{"compound": "Ba2AlTaSe6", "space_group": "P4/mmm, No. 123", "method": "PET-OMat-S (machine-learned potential)", "isotropic shear modulus μ (Hill approximation) [GPa]": 30.40, "Hill Young's modulus E_H [GPa]": 77.38, "elastic stiffness coefficient c11 [GPa]": 113.1, "elastic stiffness coefficient c12 [GPa]": 33.56, "elastic stiffness coefficient c13 [GPa]": 35.39, "elastic stiffness coefficient c33 [GPa]": 81.27}
{"compound": "Sc2BiFeO6", "space_group": "R3, No. 146", "method": "PET-OMat-S (machine-learned potential)", "isotropic shear modulus μ (Hill approximation) [GPa]": 62.74, "Hill Young's modulus E_H [GPa]": 164.2, "elastic stiffness coefficient c11 [GPa]": 260.3, "elastic stiffness coefficient c12 [GPa]": 132.4, "elastic stiffness coefficient c13 [GPa]": 88.62, "elastic stiffness coefficient c33 [GPa]": 184.3}
{"compound": "In2GaP3", "space_group": "P3m1, No. 156", "system": "constrained to the In2GaAs3 lattice", "method": "PBEsol", "isotropic shear modulus μ (Hill approximation) [GPa]": 33.16, "Hill Young's modulus E_H [GPa]": 77.92, "elastic stiffness coefficient c11 [GPa]": 87.14, "elastic stiffness coefficient c12 [GPa]": 18.68, "elastic stiffness coefficient c13 [GPa]": 12.67, "elastic stiffness coefficient c33 [GPa]": 97.51}
{"compound": "HfSiO4", "space_group": "Cmmm", "method": "MACE-MPA-0 (machine-learned potential)", "isotropic shear modulus μ (Hill approximation) [GPa]": 129.8, "Hill Young's modulus E_H [GPa]": 327.8, "Poisson's ratio ν_H in the Hill approximation": 0.263, "longitudinal sound velocity v_l (polycrystalline) [km s⁻¹]": 7.408, "isotropic aggregate V_S [km s⁻¹]": 4.202, "elastic Debye temperature θ_D [K]": 641.6, "measured": "HfSiO4 (I41/amd): Young's modulus = 297 GPa (powder, nanoindentation)"}
{"compound": "Ge3C", "space_group": "P2/m, No. 10", "method": "PET-OMat-S (machine-learned potential)", "isotropic shear modulus μ (Hill approximation) [GPa]": 45.01, "Hill Young's modulus E_H [GPa]": 111.0, "Poisson's ratio ν_H in the Hill approximation": 0.233, "longitudinal sound velocity v_l (polycrystalline) [km s⁻¹]": 4.949, "isotropic aggregate V_S [km s⁻¹]": 2.921, "elastic Debye temperature θ_D [K]": 367.1}
{"compound": "Al2SbAs", "space_group": "P-4m2, No. 115", "method": "PET-MAD-S 1.6 (machine-learned potential)", "isotropic shear modulus μ (Hill approximation) [GPa]": 33.23, "Hill Young's modulus E_H [GPa]": 83.65, "elastic stiffness coefficient c11 [GPa]": 107.3, "elastic stiffness coefficient c12 [GPa]": 22.75, "elastic stiffness coefficient c13 [GPa]": 42.82, "elastic stiffness coefficient c33 [GPa]": 88.90}
{"compound": "Nb5MoC3N3", "space_group": "P3m1, No. 156", "method": "SevenNet-l3i5 (machine-learned potential)", "isotropic shear modulus μ (Hill approximation) [GPa]": 106.9, "Hill Young's modulus E_H [GPa]": 284.2, "elastic stiffness coefficient c11 [GPa]": 431.7, "elastic stiffness coefficient c12 [GPa]": 204.8, "elastic stiffness coefficient c13 [GPa]": 204.6, "elastic stiffness coefficient c33 [GPa]": 403.5}
{"compound": "CrZrCN", "space_group": "R3m, No. 160", "method": "PET-OMat-S (machine-learned potential)", "remark": "not the ground state", "isotropic shear modulus μ (Hill approximation) [GPa]": 134.2, "Hill Young's modulus E_H [GPa]": 337.3, "elastic stiffness coefficient c11 [GPa]": 425.9, "elastic stiffness coefficient c12 [GPa]": 150.2, "elastic stiffness coefficient c13 [GPa]": 142.3, "elastic stiffness coefficient c33 [GPa]": 367.9}
{"compound": "SnSi2GeS8", "space_group": "P2", "method": "MACE-MPA-0 (machine-learned potential)", "remark": "doubtful: it relaxed to a cell whose proportions differ from the given one's by over 8%", "isotropic shear modulus μ (Hill approximation) [GPa]": 4.82, "Hill Young's modulus E_H [GPa]": 11.89, "Poisson's ratio ν_H in the Hill approximation": 0.234, "longitudinal sound velocity v_l (polycrystalline) [km s⁻¹]": 2.714, "isotropic aggregate V_S [km s⁻¹]": 1.600, "elastic Debye temperature θ_D [K]": 158.3}
{"compound": "GeSnO4", "space_group": "Cmmm, No. 65", "method": "PBE", "isotropic shear modulus μ (Hill approximation) [GPa]": 98.71, "Hill Young's modulus E_H [GPa]": 252.0, "Poisson's ratio ν_H in the Hill approximation": 0.277, "longitudinal sound velocity v_l (polycrystalline) [km s⁻¹]": 7.104, "isotropic aggregate V_S [km s⁻¹]": 3.948}
{"compound": "Cu2CdO4", "space_group": "Fd-3m, No. 227", "method": "SevenNet-0 (machine-learned potential)", "isotropic shear modulus μ (Hill approximation) [GPa]": 15.43, "Hill Young's modulus E_H [GPa]": 44.77, "E − E(I41/amd) [meV/atom]": 70.56, "Poisson's ratio ν_H in the Hill approximation": 0.450}
{"compound": "Ga4PAsSb2", "space_group": "P3m1, No. 156", "system": "constrained to the In4PAsSb2 lattice", "method": "PET-MAD-S 1.6 (machine-learned potential)", "isotropic shear modulus μ (Hill approximation) [GPa]": 26.57, "Hill Young's modulus E_H [GPa]": 57.57, "elastic stiffness coefficient c11 [GPa]": 60.32, "elastic stiffness coefficient c12 [GPa]": 8.72, "elastic stiffness coefficient c13 [GPa]": 0.99, "elastic stiffness coefficient c33 [GPa]": 65.35}
{"compound": "rock-salt scandium monosulfide", "method": "MACE-MPA-0 (machine-learned potential)", "isotropic shear modulus μ (Hill approximation) [GPa]": 62.18, "Hill Young's modulus E_H [GPa]": 155.8, "elastic stiffness coefficient c11 [GPa]": 262.7, "elastic stiffness coefficient c12 [GPa]": 26.52, "elastic stiffness coefficient c44 [GPa]": 39.26, "Poisson's ratio ν_H in the Hill approximation": 0.253}
{"compound": "ZrSiC2", "space_group": "R3m", "method": "PET-OMat-S (machine-learned potential)", "isotropic shear modulus μ (Hill approximation) [GPa]": 54.56, "Hill Young's modulus E_H [GPa]": 146.3, "elastic stiffness coefficient c11 [GPa]": 262.6, "elastic stiffness coefficient c12 [GPa]": 83.28, "elastic stiffness coefficient c13 [GPa]": 89.80, "elastic stiffness coefficient c33 [GPa]": 334.8}
{"compound": "Cu2InGaO4", "space_group": "P-3m1, No. 164", "method": "BLYP", "isotropic shear modulus μ (Hill approximation) [GPa]": 36.57, "Hill Young's modulus E_H [GPa]": 98.86, "elastic stiffness coefficient c11 [GPa]": 142.3, "elastic stiffness coefficient c12 [GPa]": 69.48, "elastic stiffness coefficient c13 [GPa]": 78.87}
{"compound": "AuAg9InSb", "space_group": "Pm, No. 6", "method": "MACE-MPA-0 (machine-learned potential)", "isotropic shear modulus μ (Hill approximation) [GPa]": 18.98, "Hill Young's modulus E_H [GPa]": 52.53, "Poisson's ratio ν_H in the Hill approximation": 0.384, "longitudinal sound velocity v_l (polycrystalline) [km s⁻¹]": 3.135, "isotropic aggregate V_S [km s⁻¹]": 1.362, "elastic Debye temperature θ_D [K]": 171.7}